Calculated properties

According to PBE0, 2H-SnS2 in P-3m1 (+5.4% shear strain between [1-100] and [0001]) has a computed lowest direct bandgap of 3.388 eV. Measurements on unstrained SnS2 (CdI2 type (C6), P-3m1) find a smallest direct gap of 2.88 eV (direct transition, optical absorption).
According to PBE0, MoSSe in P-3m1, trigonal ([0001] axis strained uniaxially by +4.5%) has a computed lowest direct bandgap of 2.949 eV.
According to HSEsol, K2Li2AsBr in R3m has a computed lowest direct bandgap of 0.864 eV.
At the rev-vdW-DF2 level, PbBr2 (lead bromide) in Cmce, orthorhombic shows a computed lowest direct bandgap of 2.435 eV. Experiment gives PbBr2 (Pnma) a band gap of 4.1 eV (8 K, two-photon excitation spectroscopy).